DFT results

formula	space group	case	functional	theoretical band gap [eV]	experiment
HfTi2GeO8	Pmmm	-	PBE	1.6	-
In2PAs	P-4m2	ε_biax = -1.5% in the (001) plane	HSE06	0.7	-
GaFeO3	R3c	using the InFeO3 cell parameters	r2SCAN	1.3	GaFeO3 (rhombohedral, R3c): band gap 2.26 eV (film, nanostructure, UV-vis absorption)
TiHf2NbO8	P2	uniaxially strained by -0.75% along [010]	PBEsol	0.0	-
WSSe	P-6m2	-	optB88-vdW	0.7	WSSe (P3m1): optical gap 1.84 eV (film, 1 layer, photoluminescence band centre)
ReAuZn2	P4/mmm	-	r2SCAN+rVV10	0.0	-
TiTaO4	I-4m2	uniaxially strained by +3% along [100]	LDA	0.0	-
C3Si2	R3m	-	HSEsol	1.1	-
NaMnO2 (sodium manganese dioxide)	P-1	ε_biax = -1% in the (001) plane	PBEsol	1.2	-
Mo3WS5Se3	P3m1	-	vdW-DF-C09	0.6	-
MgZnO2	P3m1	-	HSE03	3.1	Mg0.5Zn0.5O (alloy): band gap 4.5 eV (film)
GeSi2	P-3m1	ε_biax = -1% in the (0001) plane	r2SCAN	0.7	-
NaLiAl2Se4	C2221	-	PBE+D3	2.6	-
CdGeP2 (cadmium germanium phosphide)	I-42d	using the ZnGeP2 cell parameters	LDA	1.2	unstrained CdGeP2 (chalcopyrite, I-42d): band gap 1.72 eV
Ge2Ga2Se5	P-3m1	-	LDA+SOC	0.0	-
CdGeAs2 (cadmium germanium arsenide)	Aem2	ε_biax = -0.8% in the (100) plane	HSE06	0.0	unstrained CdGeAs2 (chalcopyrite, I-42d): band gap 0.53 eV (298 K)
SnSiO4	C2	at 4 GPa	HSE06	4.7	-
PbCdS2	P3m1	pressurized to 1 GPa	PBE0@PBE	2.5	-
HfGeSi2O8	I-4m2	-	LAK	2.5	-
W2Mo2STe7	Pm	-	GW (G0W0@PBEsol)	0.9	-
HfZrTi2O8	Pmm2	-	GW (G0W0@PBE)	3.7	-
rock-salt vanadium carbide	Fm-3m	using the VN cell parameters	LDA	0.0	unstrained VC (NaCl type, Fm-3m): band gap 0 eV (a metal, no gap)
Ti4AlSi3	I4/mmm	-	r2SCAN	0.0	-
SnO (tin monoxide)	Pmn21	applied [001]–[100] shear of +2.25%	LDA	1.2	unstrained SnO (P4/nmm): band gap 0.7 eV (indirect, optical absorption)